r²SCAN with HSE06 band edges predicts that nitrogen replacing sulfur in chalcopyrite AgAlS2 (I-42d) (remark: further charges may be stable) has a no. of unpaired e⁻ (charge 0) of 1 and a no. of unpaired e⁻ (charge -1) of 0.00.
r²SCAN+U+rVV10 predicts that the (001) surface of CoH2O2 (C2/m) (top layer H, then O) has a calculated surface band gap of 2.45 eV.
r²SCAN+U predicts that the (11-20) surface of MnO6SeSr (P312) (top layer O, then O and O) has a calculated surface band gap of 1.68 eV.
r2SCAN meta-GGA gives double perovskite CuO6Sr2Te a V/N of 12.6 Å³/atom. When CuO6Sr2Te (I4/m) is measured, the volume is 12.49 Å³/atom (diffraction).
r²SCAN with HSE06 band edges gives a silicon vacancy defect in Ag2BeSe4Si (I-4) (in the growth that favours it most) a formation energy E_f of the defect with charge +2 for a Fermi level at the top of the valence band of 0.86 eV, a formation energy E_f of the defect with charge +1 for a Fermi level at the top of the valence band of 1.40 eV, a formation energy E_f of the defect with charge 0 for a Fermi level at the top of the valence band of 2.11 eV, a formation energy E_f of the defect with charge -1 for a Fermi level at the top of the valence band of 3.25 eV, a formation energy E_f of the defect with charge -3 for a Fermi level at the top of the valence band of 5.61 eV and a formation energy E_f of the defect with charge -4 for a Fermi level at the top of the valence band of 8.07 eV.
r²SCAN with HSE06 band edges predicts that Cl on O's site in Ga3AlO6 (R-3) (site 18f at 0.01 0.7 0.12) has a (+/0) defect level above the top of the valence band of 5.25 eV and a (+/0) defect level below the bottom of the conduction band of 0.02 eV.
r2SCAN meta-GGA predicts that the (100) surface of olivine GeMn2S4 (top layer Mn, then 2 S) has a direction-averaged surface stress (tensile positive) of -0.9 N/m.
HSE06 hybrid DFT gives gallium replacing silicon adjacent to a copper interstitial defect in alpha-quartz O2Si (remark: the host may rearrange around Ga_Si–Cu_i(-2)) a net spin magnetic moment m_s at defect charge -2 of 0 μB.
r²SCAN+rVV10 gives the (010) surface of CsFe2Se3 (Cmcm) (top layer Cs, then Se, from the bulk band edges) an ionization energy of 4.66 eV.
r2SCAN meta-GGA predicts that the (001) surface of PtTm2 (Pnma) (top layer Tm, then Pt) has a Tm surface-atom displacement along the outward normal, referenced to the slab center of -0.02 angstrom.
r²SCAN+rVV10 gives the (010) surface of AsLa4P3 (Cmmm) (top layer La2P2, then La2AsP) a work function φ of 3.77 eV.
r²SCAN with HSE06 band edges gives interstitial Ni in 4H-SiC (P63mc) (in the growth that favours it most) (remark: further charges may be stable) an E_form (E_F at midgap) of 4.29 eV.
r²SCAN with HSE06 band edges predicts that an oxygen vacancy defect in O11P2W2 (Pnma) (site 4c at 0.33 0.25 0.52) (remark: further charges may be stable) has a luminescence band width at 300 K for capture of a hole by the defect with charge +1 of 0.71 eV.
r²SCAN with HSE06 band edges predicts that a copper vacancy defect in CdCu2GeS2Te2 (C2) has a (0/-) defect level above the top of the valence band of 0.04 eV and a (0/-) defect level below the bottom of the conduction band of 1.01 eV.
HSE06 hybrid DFT predicts that lanthanum vacancy hopping in La2O3 (hexagonal, 3- charge state) (remark: not checked against measurements) has a barrier height for a single migration step of 3.77 Å (shortest jump length) of 1.73 eV.
r2SCAN meta-GGA gives the (011) surface of Y4PtGa3 (Imm2) (ending in Ga over Ga, Y and Ga) a work function φ of 4.08 eV.